Calculated properties

SnCdSSe (P2/m), -2.4% (001) biaxial strain by r²SCAN => lattice parameter a 6.838 Å, lattice constant b 3.995 Å, unit-cell edge length c 7.219 Å, density ρ 6.087 g/cm3, mean NN distance 2.817 Å, shortest Cd–X distance (X in the first shell) 2.777 Å
SrRh6Sn3As (P-6m2) by PBEsol => E_f -0.55 eV per atom
LuGd3Mn2Ga6 (C2/m) by PBE+U => maximum site-projected spin moment 6.940 Bohr magnetons
SrCu2S2 (P-3m1) by HSE06 => computed band-gap energy 2.15 eV
Y3ScAl4 (Im-3m) by PBEsol => E_f -0.42 eV per atom
RhCo7 (P-6m2), +1.2% (11-20) biaxial strain by PBEsol => total magnetic moment per atom 1.52 μ_B/atom
NiTiO3 (R32), 88% unlike-species pairs, R32 ordering by PBEsol (remark: not the ground state; doubtful: two programs disagree under PBEsol) => total magnetic moment per atom 0.40 μ_B/atom; vs observed: NiTiO3 (R-3): saturation moment per atom 0.446 μB (in a saturating field, 1.5 K, pulsed-field magnetisation)
ordered Cu2HgSi0.5Ge0.5S2Se2 (P1) by HSE06 => longest Hg bond length in the first coordination shell 2.666 Å
InSeBr (P21/m) by RPA@r2SCAN => E_f -0.84 eV per atom
ordered Ag4Al1.5Ga1.5 (Pm), 29% unlike-species pairs, Pm ordering by r2SCAN+D4+SOC (remark: doubtful: it includes the strain energy of another functional's geometry) => E_f 0.00 eV per atom
ordered PbS0.6Se0.4 (Immm) by HSE06 => computed Eg (direct) 0.681 eV
AlS2 (P-1) by HSE06+D3 => compression modulus 18 GPa
YPt2Ni (P4/mmm) by r²SCAN => lattice parameter a 4.037 Å, unit-cell edge length c 4.003 Å, density ρ 13.69 g/cm3, mean NN distance 2.842 Å
HfPtSi (P-62m) by SevenNet-l3i5 (machine-learned potential) => compression modulus 189 GPa
Sc6Mn3AlGa2C3 (C2/m), -1.6% uniaxial strain along [100] by MACE-MPA-0 (machine-learned potential) => strain energy 1.684 meV/atom, uniaxial stress (tension positive) -2.221 GPa
TiTa5Al2 (P-4m2), at the lattice parameters of TiMo5Al2 by PBEsol => D(E) averaged from about 0.2 eV below to about 0.2 eV above EF 1.203 states/eV per atom